DFT results

compound; symmetry; case; functional; remark; result; measured
In₂O₆SiZn; P6̄m2; -; MACE-MPA-0 (machine-learned potential); -; "modulus of rigidity (Hill average) 31.19 GPa; aggregate Young's modulus Y (VRH) 83.42 GPa; elastic stiffness coefficient c11 194.9 GPa; elastic stiffness coefficient c12 150.6 GPa; elastic stiffness coefficient c13 60.01 GPa; elastic stiffness coefficient c33 60.58 GPa"; -
lanthanum silver oxide LaAgO₂; R3̄m; keeping the LuAgO₂ lattice; MS2; -; calculated VBM–CBM gap 2.50 eV; -
GeNi₂Pt₂Si₃; P4mm; ε_biax = -1% in the (001) plane; LDA; -; DOS within ~0.2 eV of E_F 0.282 states/eV per atom; -
molybdenum niobium nitride Mo₃NbN₄; Pm3̄m; -; WC; -; heat of formation -0.66 eV atom⁻¹; -
lead strontium ruthenium oxide PbSrRu₂O₆; Imm2; -; PBE; -; volume 12.6 Å³ per atom; -
KNbO3; Amm2; -; revPBE; -; calculated VBM–CBM gap 2.21 eV; -
Heusler CuRh₂Sn; Fm3̄m; ε_biax = +1.2% in the (001) plane; PBE; -; "DOS within ~0.2 eV of E_F 0.397 states/eV per atom; mean carrier speed at the Fermi energy 5.089 10⁵ m/s; energy relative to the unstrained structure 2.142 meV per atom; half-trace of the in-plane stress tensor (compression negative) 2.022 GPa"; -
Bi₂InSbTe₆; -; atomically thin sheet, +1% in-plane biaxial strain; PBE; -; calculated VBM–CBM gap 0.63 eV; -
ordered Si₀.₅Sn₀.₅; P6₃mc; -; GFN1-xTB (tight binding); -; volume 27.5 Å³ per atom; -
indium iron oxide InFeO₃; R3̄; -; PBEsol; doubtful: it includes the strain energy of another functional's geometry; heat of formation -1.53 eV atom⁻¹; -
w-BN; -; (101̄0) in-plane biaxial strain of +2%, no out-of-plane cell relaxation; GFN1-xTB (tight binding); -; calculated VBM–CBM gap 8.87 eV; unstrained BN (hexagonal (hBN), P63/mmc): optical gap 5.9 eV (electron energy loss spectroscopy)
PbZnSe2; R-3m; at 1 GPa; SCAN; -; DOS within ~0.2 eV of E_F 0.031 states/eV per atom; -